Simulation summary

As measured, LuPt3 (Pm-3m) has a volume of 16.33 Å³/atom (diffraction). When L12 LuPt3 is calculated with DFT (LDA), the volume is 15.9 Å3/atom.
In experiments on LaMg (Pm-3m), the formation enthalpy is -24.3 kJ/mol (β-brass type, 292 K). We ran r²SCAN0 on B2 LaMg and found that its heat of formation is -0.18 eV atom⁻¹.
When Ce3 Ga3 Ge2 O10 S3 [P-62c, no. 190] is calculated with DFT (LDA), the heat of formation is -2.29 eV atom⁻¹.
We ran DFT-r2SCAN on monazite lanthanum phosphate and found that its elastic stiffness c33 is 183 GPa, its elastic stiffness c44 is 46.8 GPa and its elastic stiffness c66 is 47.2 GPa.
As measured, In1 K1 O6 Te2 (Pnma) has a = 13.304, b = 5.834, c = 8.251 Å (298 K, diffraction, on the paper's own axes). When In1 K1 O6 Te2 [Pnma, no. 62] is calculated with SCAN, the lattice parameter a is 13.302 Å, the unit cell dimension b is 5.848 Å and the c is 8.257 Å.
When Ge3 La5 [P6_3/mcm, no. 193] is calculated with BLYP, the heat of formation is -0.68 eV atom⁻¹.
When CeB6 (Pm-3m) is measured, the volume is 10.12 Å³/atom (165 K, diffraction). We ran PBE+D3 on cerium hexaboride [Pm-3m, no. 221] and found that its volume is 9.7 Å3/atom.
Experimentally, Ca (Fm-3m) has a volume of 43.93 Å³/atom (298 K, diffraction). We ran OFR2 on fcc calcium [Fm-3m, no. 225] and found that its volume is 41.6 Å3/atom.
When oldhamite (calcium sulfide) is calculated with DFT-HSE06, the ε_inf is 4.44.
When Br5 Rb1 Sn2 (I4/mcm) is measured, the optical gap is 3.08 eV (powder, 295 K, diffuse reflectance). When Br5 Rb1 Sn2 [I4/mcm, no. 140] (using the r2SCAN-rVV10 relaxed structure) is calculated with G0W0@r²SCAN, the theoretical band-gap energy is 3.95 eV.
We ran PBE0 on Cr1 O2 Pd1 [R-3m, no. 166] and found that its bulk modulus B0 is 194 GPa.
When Lu5 Sn3 [P6_3/mcm, no. 193] is calculated with rVV10, the lattice parameter a is 8.788 Å and the c is 6.381 Å.
When YLF (YLF) is calculated with r²SCAN+D3, the vL is 5.77 km s⁻¹, the S-wave velocity VS is 2.88 km s⁻¹ and the Debye characteristic temperature is 418 K.
We ran CAM-B3LYP on Li2O [Fm-3m] (on the r2SCAN structure) and found that its theoretical minimum direct band gap is 10.60 eV.
As measured, Mg2Sn (Fm-3m) has a shear modulus of 34.2 GPa (single crystal, isotropic average of measured single-crystal elastic constants), a C11 of 82.4 GPa (300 K) and a C12 of 20.8 GPa (sound velocities). We ran LAK on cubic magnesium stannide and found that its rigidity modulus μ of the isotropic aggregate is 33.2 GPa, its tensile modulus (isotropic) is 79.2 GPa, its Poisson's ratio (polycrystalline average) is 0.195, its elastic stiffness c11 is 79.6 GPa, its elastic stiffness c12 is 25.1 GPa and its elastic stiffness c13 is 25.1 GPa.
Measurements on CrBr3 (R-3) find an ordered moment of 2.74 μB (rhombohedral layered, for Cr, 6 K, neutron powder diffraction). We ran r²SCAN0 on rhombohedral chromium tribromide and found that its site-resolved spin magnetic moment of Cr is 2.93 Bohr magnetons.
We ran AM05 on thulium phosphate [I4_1/amd, no. 141] (remark: 4f levels left out) and found that its theoretical minimum direct band gap is 6.19 eV.
We ran HSEsol on Pd2Al [Pnma] and found that its heat of formation is -1.00 eV atom⁻¹.
When Ni3(BO3)2 [Pnnm] is calculated with r²SCAN+D4, the heat of formation is -1.84 eV atom⁻¹.
When chalcopyrite cadmium silicon arsenide is calculated with DFT-HSE06 (remark: of the electrons alone, at long wavelengths), the optical refractive index is 3.26 and the birefringence magnitude is 0.0171.
Experimentally, LaN (Fm-3m) has a formation enthalpy of -299.4 kJ/mol (298 K). When rock-salt LaN [Fm-3m] is calculated with HSE06+D3, the heat of formation is -1.50 eV atom⁻¹.
When Cl5 Hg7 In1 S6 [P-1, no. 2] is calculated with RPBE (remark: it relaxed far from the starting structure), the heat of formation is -0.38 eV atom⁻¹.
Experimentally, CuGaSe2 (I-42d) has a band gap of 1.73 eV (chalcopyrite, low temperature). We ran DFT-HSE06 on chalcopyrite CuGaSe2 [I-42d] and found that its theoretical band-gap energy is 1.36 eV.
When NdGaO3 [Pnma] is calculated with revPBE+D3, the maximum phonon frequency at Γ with the non-analytical term correction is 661 cm-1.